[r2SCAN] Ba₂PdAg₃In₄ (P-4m2): colour CIELAB (L*) = 86, colour CIELAB (a*) = -3, colour CIELAB (b*) = 14, colour CIELAB (C*) = 14
[r2SCAN+rVV10] Hg₂Se₂Br (P-1): energy above hull = 47 meV/atom, cohesive energy = 1.99 eV/atom, density = 7.60 g/cm³, formation energy with spin-orbit coupling = -0.315 eV/atom
[r2SCAN+rVV10] LiTlThTe₃ (Cmcm): nearest neighbours (Li–Te) = 2.74 Å, nearest neighbours (Th–Te) = 3.13 Å, nearest neighbours (Tl–Te) = 3.46 Å
[r2SCAN] La2ScPd3Sn4 (P-4m2): volume = 23.7 Å³ per atom
[r2SCAN] BIBO (BiB₃O₆): gap slope with pressure = -61.3 meV/GPa, calculated gap slope with log volume = 1.75 eV, hydrostatic bulk modulus = 28.6 GPa; vs lab value: bulk modulus 38 GPa (high-pressure powder XRD)
[r2SCAN] PaCuSi (P6₃/mmc): interband ε2 (3 eV) = 10, interband ε2 (5 eV) = 9.9
[r2SCAN] LaNi (Cmcm): bulk modulus = 54 GPa
[r2SCAN] Cs₂NaSnOF₅ (I4mm): energy above hull = 48 meV/atom, cohesive energy = 4.05 eV/atom, density = 4.78 g/cm³, formation energy with spin-orbit coupling = -2.752 eV/atom